Computed values

According to r²SCAN, Hg2Ge2PAs3 (C2) (-1% biaxial strain in the (001) plane) has an energy relative to the unstrained cell of 2.041 meV/atom and a mean in-plane stress, positive in tension of -1.272 GPa.
At the B3PW91 level, monoclinic C22H12S2 (#4) shows a theoretical smallest direct gap of 2.661 eV.
According to r²SCAN, monoclinic WTi2Ge2Si4 (#12) has a mean distance from the Ti site to its 10 nearest neighbours of 2.699 Å.
According to evGW0@r2SCAN, monoclinic Ag4Ge2S4TeSe (#8) (-2% (001) biaxial strain) has a theoretical band gap of 1.4 eV.
At the PET-OMat-S (machine-learned potential) level, NdPd2Sn2 (I4/mmm) (remark: without LO-TO splitting) shows a top optical phonon of 184 cm⁻¹.
At the PBEsol level, tetragonal Ag3Mg2F7 (#139) (pressure: 16 GPa) shows a volume of 11 Å³ per atom.
At the r²SCAN level, NaNbO2 (P-6m2) shows a volume of 11 Å³ per atom. Experiment gives NaNbO2 (P63/mmc) a volume of 11.01 Å³/atom (diffraction).
At the r²SCAN level, monoclinic Ag5Tl3 (#12) (remark: doubtful: the cells may differ in a second way, such as a distortion that only some of them made, so their differences needn't come from the stated change) shows a mean distance from the Tl site to its 12 nearest neighbours of 3.179 Å.